SrCaAg₃ (Cmcm) by HSE06 hybrid DFT => theoretical energy band gap 0.00 eV
TiIrZn₂ (001) (P2₁/m), film thickness 10.0 Å by r2SCAN meta-GGA => theoretical energy band gap 0.00 eV
MnV2B4 (Imm2) by DFT (PBEsol) => theoretical energy band gap 0.00 eV
Fe2PtNi (R-3m), (11-20) surface, 3.9 Å film by HSE06 hybrid DFT => theoretical energy band gap 0.00 eV
SrPt₄Ga₂ (P4₂/mnm) by r2SCAN meta-GGA => theoretical energy band gap 0.00 eV
scandium arsenate (ScAsO₄) (P2₁/c) by M06-HF => theoretical energy band gap 11.77 eV
HgZnSeTe (100) (Pmn2₁), film thickness 6.4 Å by HSE06 hybrid DFT => theoretical energy band gap 2.01 eV
orthorhombic BaCu₂Se₂ by HSE06 hybrid DFT => theoretical energy band gap 1.65 eV [measured: optical gap = 1.8 eV (roughly, at room temperature, by optical transmission and diffuse reflectance, on a polycrystal)]
Y₂ScIn₃Se₆ (010) (C2/m), film thickness 18.0 Å by MS1 => theoretical energy band gap 0.88 eV
SrAg₂Te₂ (I4/mmm) by HSE06 hybrid DFT => theoretical energy band gap 1.26 eV
Hf₄CuZn (P4/mmm) by TM => theoretical energy band gap 0.00 eV
IrNiCuAl (F-43m) by HSE06 hybrid DFT => theoretical energy band gap 0.00 eV
Zr2PtSi2 (Immm), (100) surface, 7.6 Å film by HSE12 => theoretical energy band gap 0.00 eV
RbLiMoO4 (P63) by DFT (PBEsol) => theoretical energy band gap 4.53 eV
YWN₃ (001) (C2/c), film thickness 11.6 Å by HSEsol => theoretical energy band gap 2.57 eV
BaRh₂In (R3̄m) by vdW-DF3-opt2 => theoretical energy band gap 0.00 eV
PdAuNiSn₂ (112̄0) (P3m1), film thickness 6.5 Å by HSE06 hybrid DFT => theoretical energy band gap 0.00 eV
AgS2 (Pa-3), (001) surface, 6.1 Å film by HSE06 hybrid DFT => theoretical energy band gap 0.00 eV
CoPt4Cu5 (P-1) by HSE06 hybrid DFT => theoretical energy band gap 0.00 eV
Nb₂Pd (100) (Fmmm), film thickness 7.2 Å by mBEEF => theoretical energy band gap 0.00 eV
Bi2GeO5 (Cmc21) by r2SCAN meta-GGA => theoretical energy band gap 2.93 eV [measured: Bi2GeO5 (orthorhombic, Cmc21): optical gap = 3.35 eV (powder, nanostructure, from absorption edge near 370 nm, nanosheet microflowers, UV-vis diffuse reflectance)]
Co₅Ag₃ (100) (Imm2), film thickness 5.3 Å by r2SCAN meta-GGA => theoretical energy band gap 0.00 eV
Pb₅CdS₆ (101̄0) (P3̄m1), film thickness 10.7 Å by HSE06 hybrid DFT => theoretical energy band gap 1.42 eV
RuRh (P-3m1), (10-11) surface, 9.0 Å film by HSE06 hybrid DFT => theoretical energy band gap 0.00 eV